Q: What does PET-OMAD-S (machine-learned potential) give for chalcopyrite zinc germanium arsenide?
A: The maximum zone-centre phonon frequency ω_max of the modelled cell is 266.1 cm⁻¹.

Q: What does r2SCAN+D3(BJ) give for tetragonal CsF4MgTl (space group I4mm)?
A: The lowest zone-centre optic mode frequency (negative when imaginary) is 44.68 cm⁻¹, the ε_∞ (isotropic average) is 2.720, the static refractive index n(0) averaged over directions is 1.649 and the birefringence Δn (n_e − n_o) is -0.051.

Q: What does ωB97X give for rhombohedral cesium lead tribromide (CsPbBr3) (space group R-3c)?
A: The atomic volume is 41.6 Å^3/atom.
Experiment gives CsPbBr3 (Pnma) a volume of 39.66 Å³/atom (293 K, diffraction).

Task: estimate the HSE06 result for trigonal Au2BaLaSn2 (space group P-3m1) (+1% [0001] uniaxial strain).
Answer: density of states N(E) averaged over approximately E_F ± 0.2 eV 0.538 states/eV per atom